Ge3Ni2Pt2Si (#6); PET-OMat-S (machine-learned potential) (remark: without LO-TO splitting); maximum zone-center phonon frequency (no LO-TO splitting) 330 cm^-1
LaY (#187); PBE (remark: without LO-TO splitting); maximum zone-center phonon frequency (no LO-TO splitting) 94 cm^-1
ordered Mg0.25Zn0.75O (#8), -1.2% (100) biaxial strain; MACE-MPA-0 (machine-learned potential) (remark: without LO-TO splitting); maximum zone-center phonon frequency (no LO-TO splitting) 522 cm^-1
HfTiGe2 (Pmma); PET-MAD-S 1.6 (machine-learned potential) (remark: without LO-TO splitting); maximum zone-center phonon frequency (no LO-TO splitting) 268 cm^-1
NbScSi2 (#31), +2.4% (010) biaxial strain; PET-MAD-S 1.6 (machine-learned potential) (remark: without LO-TO splitting); maximum zone-center phonon frequency (no LO-TO splitting) 395 cm^-1
Al2BaO6Zr (#44); rigid-ion Morse (force field) (remark: without LO-TO splitting); maximum zone-center phonon frequency (no LO-TO splitting) 858 cm^-1
Al2AsSb (P3m1), +4.5% uniaxial strain along [1-100], other dimensions held; PBE (remark: without LO-TO splitting); maximum zone-center phonon frequency (no LO-TO splitting) 330 cm^-1
ordered Sc0.5In0.5N (#123), uniaxially strained by +3.6% along [110]; PBEsol (remark: without LO-TO splitting); maximum zone-center phonon frequency (no LO-TO splitting) 522 cm^-1
CaCd4P4Sr (#12); PBEsol (remark: without LO-TO splitting); maximum zone-center phonon frequency (no LO-TO splitting) 293 cm^-1
Ag2GeLi (#225), constrained to the LiAg2In lattice; r2SCAN (remark: without LO-TO splitting); maximum zone-center phonon frequency (no LO-TO splitting) 265 cm^-1
2H-Si0.5Ge0.5, -2.4% (11-20) biaxial strain; PET-OMAD-S (machine-learned potential) (remark: without LO-TO splitting); maximum zone-center phonon frequency (no LO-TO splitting) 411 cm^-1; vs measured: Si0.5Ge0.5 (diamond-type random alloy, Fd-3m): highest zone-centre phonon 490 cm⁻¹ (film, 300 K, Raman scattering)
Br6PbZr (#149); r2SCAN+D3(BJ) (remark: without LO-TO splitting); maximum zone-center phonon frequency (no LO-TO splitting) 215 cm^-1